Calculated properties

* CrPS4, free-standing 2D crystal, strained +1% along both in-plane axes: DFT (PBEsol) mean distance to the nearest neighbour 2.110 Å, height between the outermost atoms 3.582 Å, shortest distance from Cr to its first shell of neighbours 2.365 Å, longest distance from Cr to its first shell of neighbours 2.426 Å
* AlSb (space group F-43m), +1.5% uniaxial strain along [001]: DFT (PBEsol) static dielectric constant 13.4 [expt.: unstrained AlSb (zincblende, F-43m): static permittivity 11]
* hexagonal MoNbS4 (space group P-6m2, #187): rVV10 density of states within about 0.2 eV of the Fermi level 0.487 states/eV per atom, shear modulus (Hill average) 28.30 GPa, Young's modulus (Hill average) 72.58 GPa, elastic constant C11 183.0 GPa, elastic constant C12 59.58 GPa, elastic constant C13 11.66 GPa
* MgGeN2 (space group P3m1): PET-OMat-S (machine-learned potential) formation energy -0.43 eV per atom
* W3AlC2 (space group P63/mmc): RPBE (remark: doubtful: it includes the strain energy of another functional's geometry) formation energy 0.13 eV per atom
* tetragonal MoGeSi (space group I4mm, #107), +0.75% strain applied along the [001] axis: DFT-LDA volume 13.9 Å³ per atom
* orthorhombic TaVO4 (space group Cmmm, #65): r2SCAN meta-GGA density of states within about 0.2 eV of the Fermi level 0.325 states/eV per atom, spin polarisation near the Fermi level 99.99 %, largest spin moment on one atom 1.836 μB
* α-PbO2-type SnO2: DFT (PBEsol) density 6.989 g/cm³, mean distance to the nearest neighbour 2.042 Å, lattice constant a 4.743 Å, lattice constant b 5.753 Å, lattice constant c 5.250 Å, mean distance from the Sn site to its 7 nearest neighbours 2.243 Å [expt.: a = 4.714, b = 5.727, c = 5.214 Å (powder, X-ray diffraction, on the paper's own axes); SnO2 (phase not stated): density 6950 kg/m³ (tetragonal)]
* tetragonal MoP (space group I41md, #109): r2SCAN meta-GGA density of states within about 0.2 eV of the Fermi level 0.563 states/eV per atom, mean Fermi velocity 4.219 10⁵ m/s
* CaZnW2O8 (space group P2): DFT (PBEsol) mean distance from the Ca site to its 6 nearest neighbours 2.280 Å
* wurtzite BP, +0.5% isotropic strain within the (0001) plane: PET-OMat-S (machine-learned potential) lowest optical phonon at the zone centre (negative if imaginary) 217.4 cm⁻¹
* Ga2Al2PAs3 (space group Cm), +2% uniaxial strain along [100]: MACE-MPA-0 (machine-learned potential) energy relative to the unstrained cell 3.381 meV/atom, uniaxial stress, positive in tension 2.369 GPa
* zinc-blende AlP: TPSS shear modulus (Hill average) 48.28 GPa, Young's modulus (Hill average) 122.0 GPa, elastic constant C11 129.2 GPa, elastic constant C12 64.13 GPa, elastic constant C44 62.92 GPa
* orthorhombic BaSrZr2O6 (space group Cmcm, #63), +0.8% isotropic strain within the (001) plane: DFT (PBE) (remark: doubtful) hole mass (harmonic mean over directions) 2.129 m_e
* monoclinic Zn3S2Se (space group Cm, #8), Cm atomic arrangement: DFT-LDA formation energy -0.81 eV per atom
* orthorhombic PtAgCuAl (space group Pmmm, #47), under uniaxial strain of +3.6% in the [001] direction, other dimensions fixed: EAM (force field) (remark: doubtful: it relaxed to a cell whose proportions differ from the given one's by over 8%) energy relative to the unstrained cell 10.70 meV/atom, uniaxial stress, positive in tension 6.120 GPa
* trigonal ZrSnSe4 (space group P-3m1, #164), +2% isotropic strain within the (0001) plane: r2SCAN+D3(BJ) energy relative to the unstrained cell 8.283 meV/atom, mean in-plane stress, positive in tension 2.526 GPa
* monoclinic Hf5ZrN6 (space group P2/m, #10), under uniaxial strain of +1% in the [010] direction, other dimensions fixed: r2SCAN meta-GGA mean distance to the nearest neighbour 2.246 Å, shortest distance from N to its first shell of neighbours 2.225 Å, longest distance from N to its first shell of neighbours 2.322 Å
* orthorhombic Fe2PtPdNi4 (space group Pmmm, #47), -1% isotropic strain within the (001) plane: PET-OMat-S (machine-learned potential) volume 12.2 Å³ per atom
* tetragonal HgInGaTe4 (space group I-4, #82), +2.25% (001) biaxial strain, out-of-plane dimension fixed: r2SCAN meta-GGA mean electron effective mass 0.11 electron masses
* orthorhombic Sc3Al2N5 (space group Immm, #71), under +4.5% shear between [100] and [001]: DFT (PBEsol) hole mass (harmonic mean over directions) 0.410 m_e, energy relative to the unstrained cell 7.404 meV/atom, shear stress 5.279 GPa
* monoclinic PtNiGeSi (space group Pm, #6): PET-OMat-S (machine-learned potential) (remark: without LO-TO splitting) highest zone-center phonon frequency 375 cm⁻¹
* monoclinic BaNaAgSnSe4 (space group C2, #5): DFT (PBE) lowest optical phonon at the zone centre (negative if imaginary) 30.09 cm⁻¹
* rock-salt TiN (space group Fm-3m), +1% biaxial strain in the (001) plane: DFT (PBE) density 5.265 g/cm³, mean distance to the nearest neighbour 2.117 Å, shortest distance from N to its first shell of neighbours 2.117 Å, longest distance from N to its first shell of neighbours 2.147 Å, strain normal to the (001) plane -0.392 % [expt.: unstrained TiN (face-centred cubic, Fm-3m): density 5.4 g/cm³ (298 K)]